Within DFT (LDA), the (11-20) surface of TiSiC2 in P3m1 (8.1 Å film) is found to have an electron affinity of 3.67 eV. Within DFT-r2SCAN, the (110) surface of ScAlN2 in P4/mmm (12.8 Å thick) is found to have an electron affinity of 2.07 eV. P substituting for Se in a sheet of In2SeS (1 in 9) was studied in DFT-r2SCAN (remark: doubtful), where its electron affinity equals 5.64 eV. The (010) surface of gold(III) oxide (Au2O3) in Fdd2 (9.6 Å thick) was studied in DFT-PBEsol, where its electron affinity equals 6.34 eV. The (10-10) surface of B4 zinc oxide (11.2 Å thick) was studied in PBE+D4, where its electron affinity equals 4.88 eV. Experimentally, it has an electron affinity of 4.6 eV ((10-10) face). Within DFT (LDA), a sheet of rhombohedral bismuth selenide (number of layers: 3) is found to have an electron affinity of 5.29 eV. The (001) surface of α-tellurium dioxide (9.3 Å thick) was studied in PBE+D3, where its electron affinity equals 2.82 eV. The (11-20) surface of magnesium germanium nitride (MgGeN2) in R3m (8.0 Å thick) was studied in DFT-PBEsol, where its electron affinity equals 4.26 eV. The (010) surface of alpha-V2O5 in Pmmn (11.6 Å film) was studied in DFT-PBEsol, where its electron affinity equals 5.44 eV. As measured, V2O5 (Pmmn) has an electron affinity of 6.46 eV. A sheet of WMoSSe3 in Pmn21 (2 layers) was studied in PBE+D3(BJ) (remark: doubtful), where its electron affinity equals 3.66 eV. The (11-20) surface of La3ScGe3 in P-6m2 (9.4 Å film) was studied in DFT-r2SCAN, where its electron affinity equals 2.97 eV. A sheet of 2H-MoTe2 in P63/mmc (1 layer) was studied in r2SCAN+rVV10, where its electron affinity equals 3.85 eV. When MoTe2 (P63/mmc) is measured, the electron affinity is 4.14 eV (film, 5.6 nm, UPS valence edge combined with the Tauc gap). The (11-20) surface of wurtzite InSb in P63mc (4.7 Å film) was studied in DFT-HSE06, where its electron affinity equals 3.41 eV. In experiments on InSb (zincblende, F-43m), the electron affinity is 4.59 eV (298 K). Within DFT-PBEsol, the (11-20) surface of wurtzite cadmium sulfide (10.3 Å thick) is found to have an electron affinity of 4.33 eV. As measured, CdS (P63mc) has an electron affinity of 4.8 eV (single crystal, photoemission). The (110) surface of In2TeS in Pmn21 (7.8 Å thick) was studied in DFT-PBEsol, where its electron affinity equals 4.69 eV. The (11-20) surface of HgZnTe2 in P3m1 (6.8 Å thick) was studied in DFT-PBE, where its electron affinity equals 3.91 eV. Within DFT-PBE, the (110) surface of Pb3SnSeTe3 in P4/mmm (9.7 Å film) is found to have an electron affinity of 3.93 eV. A sheet of Sb2SeTe2 was studied in DFT-PBEsol (remark: doubtful), where its electron affinity equals 4.20 eV. A sheet of α-mercurous molybdate in C2/c (number of layers: 2) was studied in r2SCAN+rVV10, where its electron affinity equals 4.77 eV. Within DFT-PBE, the (100) surface of KLaHf2O6 in Imm2 (11.7 Å thick) is found to have an electron affinity of 2.16 eV. The (010) surface of orthorhombic barium hydride (10.3 Å thick) was studied in DFT-PBE, where its electron affinity equals 0.97 eV. A sheet of Bi3SbTe6 in Cm (number of layers: 2) was studied in PBE+D3(BJ) (remark: doubtful), where its electron affinity equals 4.42 eV. Within DFT-PBEsol, the (010) surface of GeSc2SeTe3 in Imm2 (8.7 Å thick) is found to have an electron affinity of 4.23 eV. The (100) surface of TaIrSi2 in Pmn21 (4.1 Å film) was studied in DFT (LDA), where its electron affinity equals 4.84 eV. The (010) surface of InGaN2 in Cm (6.8 Å thick) was studied in DFT-PBE, where its electron affinity equals 4.65 eV. The (010) surface of SnSiO4 in Cmmm (6.4 Å thick) was studied in rev-vdW-DF2, where its electron affinity equals 6.00 eV. Within WC, the (110) surface of Ba2YNbO6 in Fm-3m (8.9 Å film) is found to have an electron affinity of 2.73 eV. Within PBE0@PBE, the (010) surface of GeSiO4 in Pc (5.1 Å film) is found to have an electron affinity of 3.11 eV. The (100) surface of Al5P2As3 in Imm2 (7.9 Å thick) was studied in DFT-PBEsol, where its electron affinity equals 4.36 eV. Within r2SCAN+rVV10, a sheet of ZrSn2Se6 in C2/m (1 layer) is found to have an electron affinity of 5.66 eV. The (001) surface of wolframite-type MnMoO4 in P2/c (7.5 Å film) was studied in DFT-PBE (remark: not the ground state), where its electron affinity equals 5.01 eV. The (110) surface of zinc-blende gallium phosphide in F-43m (7.7 Å thick) was studied in HSE06@PBE, where its electron affinity equals 3.93 eV. When it is measured, the electron affinity is 3.45 eV (single crystal, (110) face, cleaved surface, approximate preliminary value, photoemission).